Calculated properties

When In<sub>2</sub>GaN<sub>3</sub> (P-3m1, trigonal) (-1.5% uniaxial strain along [0001]) is calculated with DFT-r2SCAN, the volume is 11.5 Å³/atom.
We ran PET-OMat-S (machine-learned potential) on MgF<sub>2</sub> (Fd-3m, cubic) and found that its volume is 27.4 Å³/atom. In experiments on MgF2 (P42/mnm), the volume is 10.87 Å³/atom (diffraction).
We ran CHGNet 0.3.0 (machine-learned potential) on In<sub>2</sub>Al<sub>3</sub>As<sub>3</sub>P<sub>2</sub> (Imm2, orthorhombic) and found that its volume is 24.6 Å³/atom.
We ran DFT-PBEsol on Lu<sub>2</sub>Zr<sub>2</sub>Se<sub>7</sub> (Fd-3m, cubic) and found that its volume is 25.7 Å³/atom.
We ran DFT-PBEsol on Sc3GaAlN5 (R3m) (+3% uniaxial strain along [0001]) and found that its volume is 13.1 Å³/atom.
We ran DFT-PBEsol on RbK2LaBr6 (#146) (+0.5% isotropic strain within the (0001) plane) and found that its volume is 40.7 Å³/atom.
We ran HSE06+D3(BJ) on Sc2Si4O11 (P-1) and found that its volume is 14.2 Å³/atom.
We ran DFT-r2SCAN on BeHg<sub>2</sub>O<sub>3</sub> (Imm2, orthorhombic) and found that its volume is 13.0 Å³/atom.